Relaxed structures from a DFT study of interstitial Ru in InN (P63mc)

They can include metastable forms and reference structures, such as a clean host or a free molecule. Learned potentials proposed many of the starting structures, and made any amorphous part.

A periodic cell (In36N36Ru, charge +2, net moment 2 μB), relaxed in HSE06 with forces of up to 0.31 eV/Å left:
73
Lattice="10.6423 0 0 5.3212 9.2165 0 0 0 11.4437" pbc="T T T"
Ru 10.582 0.271 1.903
N 10.666 2.1 2.027
N 3.583 2.063 2.147
N 6.979 8.22 2.12
N 14.31 8.191 2.111
N 7.058 2.053 2.153
N 5.327 5.062 2.152
N 8.856 5.122 2.151
N 12.433 5.126 2.151
N 10.638 8.187 2.159
In 10.643 4.159 2.841
In 8.864 7.153 2.836
In 12.411 7.154 2.835
In 5.311 1.018 2.85
In 3.548 4.093 2.861
In 7.1 4.087 2.862
In 5.338 6.968 3.014
In 2.055 1.04 3.109
In 8.543 1.024 3.164
N 5.326 1.024 5.011
N 3.556 4.095 5.019
N 7.098 4.092 5.022
N 10.646 4.085 4.991
N 8.869 7.171 4.989
N 12.428 7.173 4.987
N 5.329 7.136 5.111
N 1.817 1.026 5.174
N 8.825 1.024 5.215
In 10.65 2.068 5.748
In 8.87 5.119 5.707
In 12.425 5.119 5.702
In 10.648 8.195 5.708
In 3.609 2.083 5.792
In 7.029 2.089 5.814
In 5.327 5.078 5.775
In 14.184 8.144 5.776
In 7.117 8.157 5.764
N 3.577 2.058 7.919
N 7.059 2.059 7.935
N 10.644 2.051 7.902
N 5.323 5.09 7.913
N 8.86 5.115 7.865
N 12.425 5.115 7.86
N 7.105 8.165 7.901
N 10.642 8.191 7.871
N 14.183 8.16 7.913
In 1.8 1.012 8.509
In 8.844 1.015 8.502
In 10.643 4.12 8.537
In 5.317 1.004 8.62
In 3.541 4.097 8.603
In 7.101 4.099 8.613
In 5.328 7.14 8.554
In 8.886 7.152 8.572
In 12.396 7.15 8.57
N 1.82 1.023 10.662
N 8.842 1.026 10.657
N 10.65 4.126 10.71
N 5.336 7.141 10.71
N 8.883 7.163 10.744
N 12.414 7.163 10.743
N 5.33 1.018 10.78
N 3.553 4.096 10.766
N 7.106 4.091 10.774
In 10.654 2.054 11.167
In 7.101 8.195 11.327
In 14.202 8.188 11.296
In 3.546 2.044 11.408
In 7.116 2.037 11.412
In 5.33 5.118 11.423
In 8.874 5.12 11.42
In 12.427 5.119 11.417
In 10.648 8.19 11.423

A periodic cell (In36N36Ru, charge +3, net moment 3 μB), relaxed in HSE06 with forces of up to 0.16 eV/Å left:
73
Lattice="10.6423 0 0 5.3212 9.2165 0 0 0 11.4437" pbc="T T T"
In 8.831 5.145 0.013
In 12.399 5.146 0.018
In 10.615 8.234 0.015
N 7.025 2.092 2.132
N 10.614 2.104 2.101
N 5.287 5.108 2.14
N 7.09 8.199 2.106
N 14.144 8.207 2.124
N 3.53 2.082 2.151
N 8.833 5.141 2.175
N 12.389 5.146 2.18
N 10.614 8.22 2.178
In 1.757 1.054 2.641
In 8.805 1.08 2.596
In 5.3 7.154 2.627
In 5.285 1.04 2.832
In 3.507 4.122 2.834
In 7.069 4.125 2.833
In 10.611 4.125 2.817
In 8.843 7.189 2.82
In 12.385 7.194 2.823
Ru 10.545 0.032 4.607
N 1.602 0.954 4.997
N 5.292 1.047 5.01
N 8.919 1.035 4.963
N 3.516 4.126 5.012
N 7.075 4.13 5.005
N 10.617 4.171 4.995
N 8.884 7.171 4.995
N 12.351 7.175 5.001
N 5.317 7.303 4.975
In 3.559 2.097 5.712
In 7.043 2.105 5.704
In 5.307 5.117 5.702
In 8.842 5.149 5.718
In 12.389 5.151 5.72
In 10.615 8.22 5.721
In 7.285 8.103 5.93
In 10.648 2.339 5.951
In 13.945 8.072 5.964
N 3.5 2.066 7.845
N 7.064 2.068 7.848
N 5.284 5.152 7.846
N 8.837 5.146 7.873
N 12.379 5.148 7.874
N 10.609 8.212 7.874
N 10.608 2.099 8.01
N 7.081 8.201 7.997
N 14.136 8.204 8.018
In 5.284 1.041 8.562
In 1.762 1.056 8.623
In 8.806 1.067 8.625
In 3.506 4.123 8.564
In 7.064 4.124 8.559
In 10.606 4.183 8.647
In 5.292 7.16 8.627
In 8.883 7.163 8.642
In 12.328 7.163 8.653
N 5.288 1.047 10.718
N 3.512 4.126 10.721
N 7.073 4.131 10.716
N 1.758 1.058 10.768
N 8.829 1.062 10.775
N 10.616 4.158 10.775
N 5.296 7.183 10.774
N 8.868 7.183 10.772
N 12.368 7.186 10.782
In 3.541 2.09 11.41
In 7.035 2.096 11.394
In 10.62 2.105 11.374
In 5.293 5.117 11.402
In 7.091 8.21 11.38
In 14.148 8.211 11.384

A periodic cell (In36N36Ru, charge +3, net moment 1 μB), relaxed in HSE06 with forces of up to 0.17 eV/Å left:
73
Lattice="10.6423 0 0 5.3212 9.2165 0 0 0 11.4437" pbc="T T T"
In 8.83 5.148 0.017
In 12.4 5.144 0.02
In 10.611 8.233 0.016
N 3.539 2.082 2.144
N 7.052 2.078 2.147
N 10.625 2.107 2.078
N 5.292 5.117 2.146
N 7.082 8.207 2.105
N 14.13 8.184 2.076
N 8.832 5.143 2.179
N 12.385 5.139 2.181
N 10.607 8.216 2.178
In 8.847 1.041 2.567
In 5.289 7.179 2.649
In 1.755 1.055 2.659
In 5.291 1.04 2.818
In 3.511 4.121 2.82
In 7.068 4.12 2.825
In 10.607 4.117 2.81
In 8.829 7.194 2.815
In 12.384 7.192 2.808
Ru 10.509 0.069 4.741
N 1.606 0.972 4.929
N 8.944 1.005 4.919
N 5.295 7.35 4.918
N 5.285 1.04 5.001
N 3.509 4.127 5.004
N 7.066 4.133 5.005
N 10.608 4.168 4.993
N 8.871 7.174 4.996
N 12.349 7.174 4.993
In 3.552 2.097 5.705
In 7 2.112 5.713
In 5.288 5.111 5.704
In 8.836 5.151 5.718
In 12.38 5.15 5.709
In 10.61 8.215 5.715
In 7.277 8.105 5.939
In 10.687 2.363 5.992
In 13.941 8.008 6.005
N 3.508 2.069 7.842
N 7.075 2.066 7.844
N 5.288 5.158 7.842
N 8.837 5.149 7.872
N 12.38 5.147 7.864
N 10.607 8.214 7.868
N 10.618 2.112 8.039
N 7.089 8.204 8.004
N 14.129 8.194 8.047
In 5.288 1.039 8.564
In 1.774 1.057 8.632
In 8.816 1.064 8.629
In 3.506 4.127 8.563
In 7.068 4.127 8.563
In 5.302 7.161 8.634
In 8.885 7.165 8.646
In 10.607 4.197 8.659
In 12.313 7.155 8.66
N 5.297 1.049 10.719
N 3.517 4.13 10.718
N 7.072 4.127 10.719
N 1.769 1.059 10.766
N 8.834 1.06 10.77
N 10.615 4.164 10.781
N 5.302 7.18 10.769
N 8.863 7.185 10.774
N 12.357 7.18 10.779
In 3.546 2.093 11.412
In 7.046 2.091 11.406
In 10.628 2.106 11.365
In 5.295 5.122 11.413
In 7.088 8.214 11.388
In 14.145 8.2 11.362

A periodic cell (In36N36Ru, charge +4, net moment 2 μB), relaxed in DD-RSH-CAM:
73
Lattice="10.6423 0 0 5.3212 9.2165 0 0 0 11.4437" pbc="T T T"
In 3.544 1.962 0.024
In 7.095 2.055 0.016
In 10.633 2.059 0.014
In 8.867 5.113 0.013
In 7.159 8.233 0.021
In 10.569 8.236 0.022
In 5.59 4.97 0.295
In 12.153 4.977 0.287
In 14.185 8.508 0.295
N 3.54 2.067 2.146
N 7.074 8.187 2.145
N 10.647 8.188 2.147
N 7.091 2.053 2.168
N 10.631 2.053 2.165
N 8.861 5.116 2.163
N 5.339 5.109 2.334
N 12.386 5.112 2.329
N 14.182 8.224 2.335
In 1.752 1.034 2.863
In 5.326 1.034 2.864
In 3.54 4.069 2.943
In 5.34 7.186 2.945
In 8.86 7.154 2.862
In 12.38 7.187 2.945
In 8.861 1.101 2.959
In 7.152 4.061 2.959
In 10.573 4.063 2.955
N 1.77 1.034 5.016
N 5.323 1.033 5.018
N 8.869 7.169 5.015
N 8.868 1.066 5.081
N 3.547 4.086 5.082
N 7.123 4.085 5.08
N 10.614 4.086 5.076
N 5.336 7.184 5.085
N 12.4 7.185 5.085
In 3.546 2.02 5.702
In 5.347 5.111 5.667
In 12.389 5.111 5.667
In 7.127 8.218 5.7
In 10.61 8.217 5.703
In 14.189 8.232 5.668
In 7.082 2.048 5.757
In 10.652 2.05 5.756
In 8.868 5.139 5.755
N 5.339 5.104 7.841
N 12.383 5.103 7.841
N 14.183 8.221 7.841
N 3.541 2.019 7.893
N 7.084 2.043 7.918
N 10.639 2.043 7.917
N 8.861 5.122 7.916
N 7.115 8.207 7.889
N 10.611 8.206 7.893
In 3.541 4.078 8.311
In 5.333 7.179 8.305
In 12.394 7.176 8.31
In 8.861 1.028 8.545
In 7.092 4.092 8.543
In 10.631 4.092 8.544
In 1.757 1.029 8.562
In 5.323 1.028 8.566
In 8.862 7.155 8.562
Ru 3.554 6.153 10.421
N 1.758 1.033 10.744
N 5.329 1.032 10.745
N 8.864 1.079 10.725
N 7.135 4.071 10.723
N 10.602 4.076 10.725
N 3.549 4.321 10.706
N 5.145 7.072 10.702
N 12.603 7.069 10.698
N 8.866 7.155 10.743

A periodic cell (In36N36Ru, charge +3, net moment 1 μB), relaxed in DD-RSH-CAM with forces of up to 0.15 eV/Å left:
73
Lattice="10.6423 0 0 5.3212 9.2165 0 0 0 11.4437" pbc="T T T"
In 8.826 5.146 0.023
In 12.402 5.146 0.024
In 10.614 8.232 0.012
N 3.534 2.079 2.144
N 7.042 2.079 2.142
N 10.609 2.097 2.076
N 5.289 5.119 2.15
N 7.077 8.191 2.102
N 14.135 8.184 2.09
N 8.832 5.138 2.185
N 12.383 5.137 2.186
N 10.607 8.215 2.176
In 1.749 1.046 2.612
In 8.828 1.038 2.596
In 5.284 7.179 2.685
In 5.289 1.037 2.821
In 3.511 4.12 2.822
In 7.064 4.119 2.827
In 10.607 4.106 2.809
In 8.832 7.191 2.815
In 12.383 7.191 2.813
Ru 10.595 0.155 4.733
N 1.627 0.987 4.933
N 8.944 0.971 4.916
N 5.287 7.378 4.94
N 5.293 1.046 5.002
N 3.514 4.132 5.005
N 7.067 4.131 5.007
N 10.61 4.17 4.995
N 8.876 7.175 4.995
N 12.347 7.178 4.995
In 3.552 2.095 5.696
In 7.036 2.096 5.696
In 5.291 5.124 5.698
In 8.837 5.151 5.712
In 12.385 5.157 5.706
In 10.611 8.222 5.716
In 7.253 8.047 5.942
In 10.652 2.398 6.04
In 13.97 8.036 5.952
N 3.502 2.068 7.836
N 7.074 2.068 7.836
N 5.287 5.154 7.839
N 8.837 5.147 7.87
N 12.377 5.146 7.863
N 10.606 8.214 7.87
N 7.083 8.197 8.006
N 14.133 8.198 8.013
N 10.613 2.112 8.074
In 1.779 1.049 8.634
In 5.288 1.042 8.556
In 8.8 1.055 8.629
In 3.504 4.125 8.56
In 7.066 4.125 8.56
In 5.289 7.158 8.629
In 8.885 7.164 8.646
In 12.326 7.162 8.645
In 10.606 4.21 8.676
N 5.295 1.046 10.712
N 3.516 4.129 10.717
N 7.071 4.128 10.718
N 1.766 1.052 10.774
N 8.825 1.053 10.772
N 10.615 4.164 10.793
N 5.296 7.177 10.764
N 8.866 7.181 10.774
N 12.361 7.18 10.772
In 3.549 2.092 11.407
In 7.04 2.092 11.405
In 10.617 2.101 11.358
In 5.293 5.122 11.416
In 7.083 8.2 11.385
In 14.146 8.197 11.375
